{"formula": "C30H26N8NiO4S6", "sg": "No. 2", "xc": "r2SCAN+rVV10", "energy above the ground-state hull [meV atom⁻¹]": 312, "E_coh [eV atom⁻¹]": 4.89, "crystal density [g/cm^3]": 1.68}
{"formula": "PdTe2", "sg": "Pnma", "xc": "r2SCAN+rVV10", "remark": "metallic, and in good metals electrons carry most of the heat", "B/G ratio": 2.45, "longitudinal wave velocity [km s⁻¹]": 3.67, "S-wave velocity V_S [km s⁻¹]": 1.89, "average elastic wave velocity v_m [km s⁻¹]": 2.11, "T_D [K]": 216, "minimum lattice contribution to the thermal conductivity [W/(m·K)]": 0.49, "expt.": "PdTe2 (layered transition metal dichalcogenide, P-3m1): Debye temperature = 212 K (single crystal, calorimetric, relaxation calorimetry)"}
{"formula": "Sc2Mg3Zn3", "sg": "R3m", "xc": "r2SCAN", "L*": 77, "CIELAB a*": 1, "CIELAB b*": 2, "chroma in the CIE L*a*b* colour space": 2}
{"formula": "La2MgTiO6 (lanthanum magnesium titanate)", "sg": "No. 148", "xc": "r2SCAN", "∂E_g/∂p [meV/GPa]": 8.8, "calculated band-gap deformation potential dE_g/d ln V [eV]": -1.45, "calculated rate of change of the minimum vertical gap with the natural logarithm of volume [eV]": -1.41, "bulk modulus (K) [GPa]": 164}